DFT results

MACE-MPA-0+D3(BJ) (machine-learned potential) gives HgZn₂S₃ (space group Fdd2, #43) a cell volume per atom of 21.4 Å³/atom.
DFT-HSE06 predicts that a neutral Sc-on-Y antisite defect (site 2 of 3) in Y₃Sc₂GaN₆ (space group Cm, #8) (36 atoms per supercell) has a calculated widest band gap in the vicinity of the Fermi level of 1.726 eV and a calculated ε(lowest unoccupied) − ε(highest occupied) of 1.726 eV.
HSE12s predicts that a (001) slab of VAu₈ (space group I4/mmm, #139) (8.0 Å thick) (remark: not the ground state) has a total magnetic moment per atom of 0.35 μ_B/atom.
DFT-PBEsol predicts that Sc5Ag4Zn (space group P4/mmm) (remark: without LO-TO splitting) has a maximum zone-center phonon frequency (no LO-TO splitting) of 220 cm-1.
DFT-r2SCAN predicts that a (100) slab of MgPtGa₃ (space group I4mm, #107) (7.6 Å thick) (remark: doubtful) has a DOS near E_F (about ±0.2 eV) of 0.323 states/eV per atom.
DFT-PBEsol predicts that an Al-for-Zn substitution (site 3 of 3) in CdHg₄Zn₃S₈ (space group P3m1, #156) (1 out of 9) has a calculated ε(lowest unoccupied) − ε(highest occupied) of 0.000 eV.
DFT-r2SCAN gives a neutral Na vacancy defect (site 2 of 3) in Na₃WO₃F₃ (space group R3, #146) (30 atoms per supercell) an average nearest-neighbor outward relaxation at the defect site of 0.127 angstrom and a largest host-atom relaxation distance of 0.200 angstrom.
vdW-DF3-opt2 gives GaBN₂ (space group Amm2, #38) a cell volume per atom of 11.1 Å³/atom.
HISS predicts that a (100) slab of BaMgBiH (space group P4/nmm, #129) (4.7 Å thick) has a calculated min. direct gap of 1.749 eV.
SevenNet-0 (machine-learned potential) gives a neutral In vacancy in Mn2Pd4InSn (space group R-3m) (32-atom cell, from the pure elements) a defect formation enthalpy ΔH_f of 1.68 eV.
As measured, Bi2TeSe2 (R-3m) has a volume of 29.43 Å³/atom (diffraction). SCAN+rVV10 predicts that Bi2TeSe2 (space group Cm) has a cell volume per atom of 31.2 Å³/atom.
r2SCAN+SOC gives a (110) slab of ZrAg₂In (space group Fm3̄m, #225) (4.7 Å thick) a DOS near E_F (about ±0.2 eV) of 0.779 states/eV per atom.
DFT-r2SCAN gives In₄Ga₃AlSb₈ (space group Cm, #8) a lattice parameter a of 29.50 angstrom, a lattice constant b of 4.494 angstrom and a c of 7.773 angstrom.
DFT-PBEsol predicts that a (101̄0) slab of YSc₂Pd₄In (space group R3̄m, #166) (5.4 Å thick) has a work function φ of 3.52 eV.
HSEsol gives the (100) surface of LaNi2SnP (space group P4/nmm) (6.4 Å film) a calculated bandgap of 0.00 eV.
DFT-HSE06 predicts that a (001) film of BiF2Cl (about 14 Å thick (on the ordered crystal's own axes), with Br for the outermost F) has a calculated min. direct gap of 4.121 eV.